| Formula | Symmetry | Case | Theory | Result | experiment |
|---|---|---|---|---|---|
| orthorhombic Au₄CuIn₂Sn | No. 25 | under 4 GPa pressure | r²SCAN | a-axis length 3.401 Å; b 4.310 Å; cell parameter along the c axis 10.45 Å; crystal density 13.01 g/cm3; average distance from each atom to its closest neighbor 2.735 Å; distance from indium to the closest atom in its first coordination shell 2.621 Å | - |
| rhombohedral Pb₂SSe | No. 166 | +1.5% (0001) biaxial strain | PBEsol | a-axis length 4.308 Å; cell parameter along the c axis 20.45 Å; crystal density 7.966 g/cm3; average distance from each atom to its closest neighbor 2.996 Å; distance from sulfur to the closest atom in its first coordination shell 2.977 Å; longest S bond length in the first coordination shell 2.977 Å | - |
| orthorhombic InAl₂As₂Sb | No. 44 | ε_[010] = +0.8%, uniaxial | PBEsol | a-axis length 4.200 Å; b 12.78 Å; cell parameter along the c axis 5.914 Å; crystal density 4.607 g/cm3; average distance from each atom to its closest neighbor 2.528 Å; distance from arsenic to the closest atom in its first coordination shell 2.468 Å | - |
| rhombohedral InVC₂ | No. 160 | - | PBEsol | a-axis length 3.404 Å; cell parameter along the c axis 16.30 Å; crystal density 5.782 g/cm3; average distance from each atom to its closest neighbor 1.943 Å; distance from vanadium to the closest atom in its first coordination shell 1.792 Å; longest V bond length in the first coordination shell 2.017 Å | - |
| Nb3Mo3C4 | P4mm | at 2.5 GPa | r²SCAN | a-axis length 3.124 Å; cell parameter along the c axis 12.49 Å; crystal density 8.370 g/cm3; average distance from each atom to its closest neighbor 2.100 Å | - |
| theta-Al₂O₃ | - | ε_[001] = -2%, uniaxial | PBEsol | a-axis length 11.93 Å; b 2.920 Å; cell parameter along the c axis 5.524 Å; crystal density 3.619 g/cm3; average distance from each atom to its closest neighbor 1.784 Å; distance from oxygen to the closest atom in its first coordination shell 1.750 Å | Al2O3 (C2/m): a = 11.854, b = 2.904, c = 5.622 Å (neutron powder diffraction, on the paper's own axes); unstrained Al2O3 (θ, monoclinic, C2/m): density 3.56 g/cm³ |
| alpha′-CoFe | - | - | PBEsol | a-axis length 2.810 Å; crystal density 8.590 g/cm3; average distance from each atom to its closest neighbor 2.434 Å | a = 2.86 Å (wairauite), density 8.2 g/cm³ (wairauite) |
| CuPt-ordered In₂PAs | - | - | PBEsol | a-axis length 4.231 Å; cell parameter along the c axis 20.74 Å; crystal density 5.199 g/cm3; average distance from each atom to its closest neighbor 2.570 Å | - |
| Mg3Al4 | C2/m | +2% biaxial strain in the (001) plane | LDA | a-axis length 9.976 Å; b 3.003 Å; cell parameter along the c axis 8.661 Å; crystal density 2.322 g/cm3; average distance from each atom to its closest neighbor 2.889 Å; distance from aluminum to the closest atom in its first coordination shell 2.852 Å | - |
| monoclinic Nb₄AsP₃ | No. 8 | +0.8% (100) biaxial strain | PBE | a-axis length 11.91 Å; b 3.388 Å; cell parameter along the c axis 6.843 Å; crystal density 6.775 g/cm3; average distance from each atom to its closest neighbor 2.557 Å; distance from phosphorus to the closest atom in its first coordination shell 2.542 Å | - |
| ZrNbFe4 | F-43m | - | PBE | a-axis length 6.913 Å; crystal density 8.193 g/cm3; average distance from each atom to its closest neighbor 2.580 Å | - |
| orthorhombic NiGe | No. 62 | - | PBE | a-axis length 5.393 Å; b 3.486 Å; cell parameter along the c axis 5.842 Å; crystal density 7.944 g/cm3; average distance from each atom to its closest neighbor 2.353 Å | a = 5.4, b = 3.45, c = 5.85 Å (powder, X-ray diffraction, on the paper's own axes) |
| monoclinic YGaAlN₃ | No. 8 | ε_[100] = +3%, uniaxial | PBE | a-axis length 6.032 Å; b 10.13 Å; cell parameter along the c axis 5.184 Å; crystal density 4.771 g/cm3; average distance from each atom to its closest neighbor 1.988 Å; distance from gallium to the closest atom in its first coordination shell 1.961 Å | - |
| orthorhombic NaIO₂F₂ | No. 63 | +1.2% (010) biaxial strain | PBEsol | a-axis length 7.165 Å; b 7.328 Å; cell parameter along the c axis 7.254 Å; crystal density 3.834 g/cm3; average distance from each atom to its closest neighbor 1.972 Å; distance from sodium to the closest atom in its first coordination shell 2.334 Å | NaIO2F2 (Cmcm): a = 6.929 Å (on the paper's own axes) |
| NiAs-type MnSe | P63/mmc | -1% biaxial strain in the (0001) plane | PBE | a-axis length 3.747 Å; cell parameter along the c axis 6.201 Å; crystal density 5.900 g/cm3; average distance from each atom to its closest neighbor 2.661 Å; distance from manganese to the closest atom in its first coordination shell 2.661 Å; longest Mn bond length in the first coordination shell 2.661 Å | unstrained MnSe (NiAs type, P63/mmc): a = 3.87, c = 6.3 Å (powder, 4.2 K, neutron diffraction); unstrained MnSe (cubic, Fm-3m): density 5.45 g/cm³ (298 K) |
| hexagonal ReB2 | P63/mmc | -2% uniaxial strain along [1-100] | PBEsol | a-axis length 2.856 Å; cell parameter along the c axis 7.478 Å; crystal density 12.91 g/cm3; average distance from each atom to its closest neighbor 1.943 Å; distance from rhenium to the closest atom in its first coordination shell 2.228 Å; longest Re bond length in the first coordination shell 2.248 Å | unstrained ReB2 (hexagonal, P63/mmc): a = 2.9, c = 7.478 Å (powder), density 12.68 g/cm³ (theoretical density from lattice) |
| HfSn₂Te₃S₂Se | - | sheet | PBE | a-axis length 3.813 Å; b 20.98 Å; average distance from each atom to its closest neighbor 2.683 Å; z_max − z_min of the atomic positions 3.568 Å; distance from tin to the closest atom in its first coordination shell 2.599 Å; longest Sn bond length in the first coordination shell 3.087 Å | - |
| trigonal TiMoS₃Se | No. 156 | - | rev-vdW-DF2 | a-axis length 3.274 Å; cell parameter along the c axis 24.59 Å; crystal density 4.641 g/cm3; average distance from each atom to its closest neighbor 2.441 Å; distance from molybdenum to the closest atom in its first coordination shell 2.421 Å; longest Mo bond length in the first coordination shell 2.543 Å | - |
| tetragonal Ga₃P₂Bi | No. 119 | - | PBE | a-axis length 4.101 Å; cell parameter along the c axis 17.52 Å; crystal density 5.410 g/cm3; average distance from each atom to its closest neighbor 2.480 Å | - |
| NbZr2O6 | P-3m1 | +1.2% biaxial strain in the (0001) plane | r²SCAN | a-axis length 3.616 Å; cell parameter along the c axis 8.623 Å; crystal density 6.315 g/cm3; average distance from each atom to its closest neighbor 2.171 Å; distance from zirconium to the closest atom in its first coordination shell 2.197 Å; longest Zr bond length in the first coordination shell 2.211 Å | - |
| hexagonal TaNbTiN₃ | No. 187 | ε_[112̄0] = +2%, uniaxial | PBE | a-axis length 2.971 Å; cell parameter along the c axis 16.27 Å; crystal density 9.591 g/cm3; average distance from each atom to its closest neighbor 2.171 Å; distance from tantalum to the closest atom in its first coordination shell 2.171 Å; longest Ta bond length in the first coordination shell 2.227 Å | - |
| monoclinic InGaAlN₃ | No. 8 | ε_[100] = -1.2%, uniaxial | PBE | a-axis length 12.09 Å; b 3.297 Å; cell parameter along the c axis 7.834 Å; crystal density 5.577 g/cm3; average distance from each atom to its closest neighbor 1.959 Å; distance from aluminum to the closest atom in its first coordination shell 1.889 Å | - |
| monoclinic GeSiP₂ | No. 8 | +4.5% (010) biaxial strain | PBEsol | a-axis length 6.807 Å; b 3.411 Å; cell parameter along the c axis 6.829 Å; crystal density 3.781 g/cm3; average distance from each atom to its closest neighbor 2.398 Å; distance from silicon to the closest atom in its first coordination shell 2.366 Å | - |
| RuWCN | P-6m2 | at 6 GPa | PBEsol | a-axis length 2.856 Å; cell parameter along the c axis 11.15 Å; crystal density 13.11 g/cm3; average distance from each atom to its closest neighbor 2.132 Å; distance from tungsten to the closest atom in its first coordination shell 2.109 Å; longest W bond length in the first coordination shell 2.168 Å | - |